[HSE12s] GeHfMo(100) [Pnma], film thickness 3.5 Å: E_vac − EF = 3.47 eV
[r2SCAN+rVV10+SOC] AgLaZn₂ [Fm3̄m], neutral Zn vacancy (V_Zn), 32 atoms per supercell: N(E) within ~0.4 eV of EF = 0.491 states/eV per atom
[vdW-DF-C09] Mg3Sc3CuGe2 [P-62m], (10-10) surface, 18.1 Å film (remark: doubtful: it includes the strain energy of another functional's geometry): surface energy per unit area = 1.55 J/m^2
[BEEF-vdW] Ba₈Pd₂Pt₃ [C2/m]: N(E) within ~0.4 eV of EF = 0.542 states/eV per atom
[LDA] WMoS2Te2 [Pm], sheet, 1 layer (remark: doubtful): VBM depth below vacuum = 5.98 eV
[HSE06] HgISbTe(010) [Cm], film thickness 4.2 Å: EA = 3.23 eV
[r2SCAN] Zn2Y3InGe2N8 [C2]: absorption edge at α = 10 μm⁻¹ = 3.144 eV, reflectance R at λ = 589 nm = 22.50 %, refractive index n (λ = 589 nm) = 2.799, k (589 nm) = 0.116, refractive index n (λ = 193 nm) = 2.155, k (193 nm) = 1.475
[PBEsol] AuCu₃In(001) [Imma], film thickness 12.7 Å: E_vac − EF = 4.35 eV
[r2SCAN] FeNa₄O₃ [Cc]: maximum spin magnetic moment on a single atom = 3.312 Bohr magnetons
[vdW-DF3-opt1] CoO₂Pt delafossite: N(E) within ~0.4 eV of EF = 0.238 states/eV per atom
[r2SCAN+SOC] Pt₃Ti₄ [R3̄], neutral H interstitial (Hᵢ), supercell of 28 atoms, under titanium-rich conditions (remark: doubtful: it includes the strain energy of another functional's geometry): formation enthalpy = 0.31 eV
[MACE-MPA-0 (machine-learned potential)] CoIrTi₄ [P4/mmm], Hf atom occupying a Ti lattice site (Hf_Ti) (next to 4 Co, 1 Ir and 9 Ti), 1/16 substitution: substitutional energy = 0.19 eV
[r2SCAN] Hg₂STe₂Zn(100) [I4̄m2], film thickness 8.7 Å: mean NN distance = 2.570 Å, extent of the slab's atomic coordinates along the surface normal = 7.036 Å, closest atom–atom distance = 2.483 Å
[LDA] MgYAu4Al2 [R-3m]: N(E) within ~0.4 eV of EF = 0.377 states/eV per atom
[HISS] BCCoLa(001) [P4/nmm], film thickness 7.7 Å (remark: doubtful): E_vac − EF = 2.02 eV
[r2SCAN+D3(BJ)] MoSe₄Ta [Pm], two-dimensional (2D) nanosheet, 2-layer: E_vac − EF = 5.64 eV
[HSE06] filled skutterudite Fe₄P₁₂Th, neutral antisite Th on the Fe sublattice (Th_Fe), 34 atoms per supercell: calculated HOMO-LUMO gap = 0.168 eV
[SCAN+rVV10] F₆Li₂W [P3̄1m], neutral F vacancy (V_F), 27 atoms per supercell, pure elements as reference (remark: doubtful: it includes the strain energy of another functional's geometry): formation enthalpy = 6.10 eV
[PBEsol] Sc₃SiTe₂ [C2/m], Sn atom occupying a Si lattice site (Sn_Si), 1/6 substitution: substitutional energy = 0.39 eV
[r2SCAN+D3(BJ)] Cu₃Nb₂O₈ [P1̄], Ba atom occupying a Nb lattice site (Ba_Nb), 1/4 substitution (remark: not the ground state): calculated width of the largest electronic gap close to EF = 0.352 eV, calculated HOMO-LUMO gap = 0.352 eV [measured: Cu3Nb2O8 (P-1): band gap 2.5 eV (film, 145 nm, 295 K, UV-vis absorption edge)]
[PBEsol+DMFT] Co₂CrIr(001) [Cmcm], film thickness 4.0 Å: calculated band gap Eg = 0.00 eV
[HSE06] CrInMo₄V₆ [Imm2]: N(E) within ~0.4 eV of EF = 0.579 states/eV per atom, E_mix (ref. V₆Cr₅In and V₆Mo₅In, both Immm) = 14.56 meV per atom
[LDA] Ti₄Zn [I4/mmm], neutral Ti vacancy (V_Ti) (next to 8 Ti and 4 Zn), supercell of 25 atoms, under titanium-rich conditions (remark: doubtful: it includes the strain energy of another functional's geometry): formation enthalpy = 2.24 eV
[PBEsol] AgAuCaSr [F4̄3m]: unit cell dimension a = 7.403 Å, mass per unit volume = 7.082 g/cm³, mean NN distance = 3.205 Å, closest atom–atom distance = 3.205 Å
[r2SCAN] Ca4PdAg [P4/mcc], (101) surface, 9.5 Å film: N(E) within ~0.2 eV of EF = 0.655 states/eV per atom
[r2SCAN] ordered Sr₀.₅Ca₀.₅RuGe [P4mm]: unit cell dimension a = 4.355 Å, cell length c = 6.950 Å
[PBEsol] Cl₄I₂Rb₂Te [I4/m]: ΔHf = -1.23 eV/atom
[SG4] SnGe3PbC5 [R3m] (remark: doubtful: it includes the strain energy of another functional's geometry): ΔHf = 0.82 eV/atom
[HSE06] Al₂Ga₂LaY(112̄0) [P3̄m1], film thickness 6.4 Å: N(E) within ~0.2 eV of EF = 0.398 states/eV per atom
[LDA] Ag₂BaGaGe(100) [P4/nmm], film thickness 4.5 Å: E_vac − EF = 2.95 eV
[PET-OMat-S (machine-learned potential)] Fe₅NiPd₃Pt(110) [P4mm], film thickness 3.7 Å: surface energy per unit area = 1.94 J/m^2
[PBEsol] BiIn₃Te₆, neutral In vacancy (V_In) (5-fold site) in a sheet, 40 atoms per supercell (remark: doubtful: the cells may differ in a second way, such as a distortion that only some of them made, so their differences needn't come from the stated change): E_vac − EF = 4.27 eV